Computed values

Mg4YAg(001) (Pmma), film thickness 15.3 Å by PET-MAD-S 1.6 (machine-learned potential) → surface formation energy 0.97 J m⁻²
Ni2B (I4/mcm) by r²SCAN+SOC → density of states N(E) averaged over approximately E_F ± 0.4 eV 0.619 states/eV per atom
VWN2 (P3m1), point defect Ni_{V} (site 3 of 3), 1-in-12 replacement by DFT-HSE06 → density of states N(E) averaged over approximately E_F ± 0.4 eV 0.318 states/eV per atom
SrSc4Ni5 (P4/mmm) by DFT-PBEsol → calculated E_gap 0.00 eV
CaAu2In (P63/mmc), point defect Ga_{In}, 1-in-8 replacement by DFT-PBEsol → density of states N(E) averaged over approximately E_F ± 0.4 eV 0.385 states/eV per atom
stannite BeCu2SnS4, point defect As_{S}, 1-in-16 replacement by DFT-r2SCAN → cell parameter a 5.240 angstrom, unit-cell parameter c 10.78 angstrom, average bond length at the dopant site (4 nearest neighbors) 2.362 angstrom, lattice volume change on a per-atom basis 0.988 %
HfTiTa2Ge2 (I4mm), point defect Pb_{Ta}, 1-in-10 replacement by DFT-r2SCAN → unit-cell parameter c 14.50 angstrom, average bond length at the dopant site (12 nearest neighbors) 2.956 angstrom, lattice volume change on a per-atom basis 1.540 %
W3Mo3Cr2N8 (P3m1) by MS-PBEl → density of states N(E) averaged over approximately E_F ± 0.4 eV 0.484 states/eV per atom
trirutile NiTa2O6 by r²SCAN+rVV10 → average volume per atom 11.2 Å³ per atom; vs lab value: volume = 11.33 Å³/atom (diffraction)
BaRh2Ge2(101) (I4/mmm), film thickness 11.8 Å by BEEF-vdW → density of states N(E) averaged over approximately E_F ± 0.2 eV 0.607 states/eV per atom
ordered Mg0.5Zn0.5Pt3 (Fm-3m) by DFT (LDA) → incompressibility 246 GPa
ordered AlP0.75As0.25 (P-4m2) by DFT-r2SCAN → cell parameter a 3.910 angstrom, unit-cell parameter c 11.04 angstrom
La2MoO6 (P21/c) by DFT-HSE06 → cell parameter a 5.583 angstrom, b lattice parameter 6.174 angstrom, unit-cell parameter c 9.275 angstrom
Ba3V4O13 (C2/c), point defect Br_{O} (site 1 of 7), 1-in-26 replacement by MS-B86bl (remark: doubtful: it includes the strain energy of another functional's geometry) → energy of substitution 3.77 eV
VW, (001)-oriented slab, ~9 Å slab cut parallel to {110} of the cubic parent structure, with Ti occupying the outermost V sites by DFT-r2SCAN → workfunction 4.92 eV
Sc2ZrZn(110) (P4/mmm), film thickness 6.8 Å by DFT-HSE06 → calculated E_gap 0.00 eV